Simulation summary

Nb₅Te₄ (I4/m) by PBEsol → volume 21.2 Å³ per atom; vs experiment: volume 21.63 Å³/atom (diffraction)
Al₃Cu₂(001) surface (Immm), 20.8 Å film by PBEsol → surface energy per unit area 1.00 J/m²
Mo₂Ta₂W(010) surface (Fmmm), 4.6 Å film by PBE (remark: doubtful: it includes the strain energy of another functional's geometry) → surface energy per unit area 2.79 J/m²
D03 CoFe₃ (Fm3̄m) by MACE-MPA-0 (machine-learned potential) → incompressibility 210 GPa
ordered Sc₀.₅Al₀.₅N (P3m1), Si incorporated on the N sublattice (Si_N) (next to 3 Al and 1 Sc), 1 in 18 by PBE → computed maximum gap around the Fermi energy 1.078 eV, computed highest occupied to lowest unoccupied eigenvalue gap 0.404 eV
AlNi, slab model of the (001) surface, about 10 Å thick (on the ordered crystal's own axes) by LDA → WF 3.99 eV
AlInN₁₀Sc₈ (P2/m) by PET-OMAD-S (machine-learned potential) → formation energy from the elements -1.76 eV atom⁻¹
GeO₄Zr(100) surface (Cmmm), 9.8 Å film by PBEsol → ionisation energy 7.57 eV
Al₃AsNP(112̄0) surface (P3m1), 3.7 Å film by r²SCAN → ionisation energy 5.75 eV
ordered As₂Te₁.₅Se₁.₅, atomically thin sheet by PBE+D3(BJ) (remark: doubtful) → ionisation energy 4.42 eV
Ba3SrBi2 (Immm) by vdW-DF-cx (remark: doubtful: it includes the strain energy of another functional's geometry) → formation energy from the elements -0.82 eV atom⁻¹
ordered GeS₀.₄Te₀.₆(010) surface (Cm), 4.0 Å film by PBEsol → ionisation energy 5.00 eV
HfSi(101̄0) surface (P6₃/mmc), 13.0 Å film by PBEsol (remark: doubtful) → D(E) averaged from about 0.2 eV below to about 0.2 eV above EF 0.275 states/eV per atom
B3 CaS by PBE → computed maximum gap around the Fermi energy 3.628 eV, computed highest occupied to lowest unoccupied eigenvalue gap 3.628 eV; vs experiment: CaS (Fm-3m): band gap 4.43 eV
AsGa, slab model of the (101̄0) surface, about 10 Å thick by HSE06@PBE → conduction band minimum below the vacuum level 3.55 eV
molybdenite (MoS₂) (P6₃/mmc), neutral Mo self-interstitial (Moᵢ), 24-atom cell by rev-vdW-DF2 → computed highest occupied to lowest unoccupied eigenvalue gap 0.000 eV